Simulation summary

Crystal, Symmetry, Case, Theory, Remark, Result, measured
ZrTiBr3Cl3, P31m, +1% isotropic strain within the (0001) plane, GGA-PBE, -, electronic density of states near the Fermi level (within about 0.2 eV) 0.534 states/eV per atom; spin polarization around the Fermi energy 80.57 %; largest local magnetic moment (spin contribution) 0.294 μB, -
HfTiCN, P3m1, -, GGA-PBE, -, electronic density of states near the Fermi level (within about 0.2 eV) 0.393 states/eV per atom; ⟨vF⟩ 4.060 10⁵ m/s, -
molybdenum, Im-3m, -, GGA-PBEsol, -, electronic density of states near the Fermi level (within about 0.2 eV) 0.609 states/eV per atom; ⟨vF⟩ 8.174 10⁵ m/s, -
AuAg3, Cmmm, "+3% uniaxial deformation along [001], cell otherwise fixed", GGA-PBE, -, electronic density of states near the Fermi level (within about 0.2 eV) 0.286 states/eV per atom; uniaxial stress σ (positive in tension) 4.121 GPa, -
Mo2Rh3, P-3m1, at a pressure of 5 GPa, GGA-PBEsol, -, electronic density of states near the Fermi level (within about 0.2 eV) 1.285 states/eV per atom, -
MgAg2Cd, Fm-3m, -, PBE+D3(BJ), -, electronic density of states near the Fermi level (within about 0.2 eV) 0.271 states/eV per atom; ⟨vF⟩ 13.67 10⁵ m/s, -
WReS2Se2, P-6m2, "+2.25% biaxial strain in the (0001) plane, other dimensions held", rev-vdW-DF2, -, electronic density of states near the Fermi level (within about 0.2 eV) 0.536 states/eV per atom; E_strained − E_unstrained 10.96 meV per atom; mean in-plane stress (negative in compression) 3.832 GPa, -
PdTeSe, P3m1, -, LDA (VWN), -, electronic density of states near the Fermi level (within about 0.2 eV) 0.482 states/eV per atom, -
rock-salt vanadium(III) nitride, Fm-3m, -, r²SCAN, -, electronic density of states near the Fermi level (within about 0.2 eV) 0.813 states/eV per atom; ⟨vF⟩ 4.333 10⁵ m/s; G_VRH 175.8 GPa; modulus of elasticity (Hill average) 449.2 GPa; elastic stiffness constant C11 653.2 GPa; elastic stiffness constant C12 178.1 GPa, "shear modulus 142 GPa (NaCl type), Young's modulus 380 GPa (cubic, 298 K); VN (Fm-3m): C11 533 GPa (film, line-focus acoustic microscopy), C12 135 GPa (film, line-focus acoustic microscopy)"
Sc2C2IBr, -, "sheet, on the lattice of Y2C2IBr", GGA-PBEsol, -, electronic density of states near the Fermi level (within about 0.2 eV) 0.383 states/eV per atom, -
TaReS2Te2, P3m1, -, PBE+D3(BJ), -, electronic density of states near the Fermi level (within about 0.2 eV) 0.877 states/eV per atom, -
MoReS4, P-6m2, keeping the MoReSe4 lattice, r²SCAN, -, electronic density of states near the Fermi level (within about 0.2 eV) 0.409 states/eV per atom, -
V3Co2NiSi3, P3m1, uniaxial [1-100] strain of +0.8%, GGA-PBE, -, electronic density of states near the Fermi level (within about 0.2 eV) 0.498 states/eV per atom; spin polarization around the Fermi energy 30.96 %; largest local magnetic moment (spin contribution) 0.441 μB; E_strained − E_unstrained 0.544 meV per atom; uniaxial stress σ (positive in tension) 1.679 GPa, -
NiCu, Cmmm, -, LDA, "doubtful: the k-mesh, or the interpolation on it, may be too coarse", electronic density of states near the Fermi level (within about 0.2 eV) 0.851 states/eV per atom; ⟨vF⟩ 3.371 10⁵ m/s, -
molybdenum monophosphide, P6_3/mmc, "+3% equibiaxial strain in (10-10), other strain components zero", GGA-PBEsol, -, electronic density of states near the Fermi level (within about 0.2 eV) 0.470 states/eV per atom; E_strained − E_unstrained 43.45 meV per atom; mean in-plane stress (negative in compression) 15.57 GPa, -
TaWS2Se2, P-6m2, -, GGA-PBE, -, electronic density of states near the Fermi level (within about 0.2 eV) 0.440 states/eV per atom, -
WSiC2, P6_3mc, -, r2SCAN+rVV10, -, electronic density of states near the Fermi level (within about 0.2 eV) 0.432 states/eV per atom, -
B11 TiAg, P4/nmm, -, GGA-PBE, -, electronic density of states near the Fermi level (within about 0.2 eV) 0.494 states/eV per atom, -
AlB2-type TaB2, P6/mmm, +1.5% biaxial strain in the (0001) plane, GGA-PBE, -, electronic density of states near the Fermi level (within about 0.2 eV) 0.339 states/eV per atom; ⟨vF⟩ 8.500 10⁵ m/s; E_strained − E_unstrained 6.422 meV per atom; mean in-plane stress (negative in compression) 7.728 GPa, -
AlB4N4Sb, Cm, -, TPSS, -, electronic density of states near the Fermi level (within about 0.2 eV) 0.140 states/eV per atom, -
Nb2Ti3N5, I4/mmm, -, GGA-PBEsol, -, electronic density of states near the Fermi level (within about 0.2 eV) 0.422 states/eV per atom, -
Nb4P2O, P-6m2, at 2 GPa, optB88-vdW, -, electronic density of states near the Fermi level (within about 0.2 eV) 0.484 states/eV per atom, -
BaTiS3, Pm-3m, -, GGA-PBE, -, electronic density of states near the Fermi level (within about 0.2 eV) 0.234 states/eV per atom; E − E(Amm2) 6.43 meV per atom, -
Pt4GeSi3, R3m, -, GGA-PBE, -, electronic density of states near the Fermi level (within about 0.2 eV) 0.242 states/eV per atom, -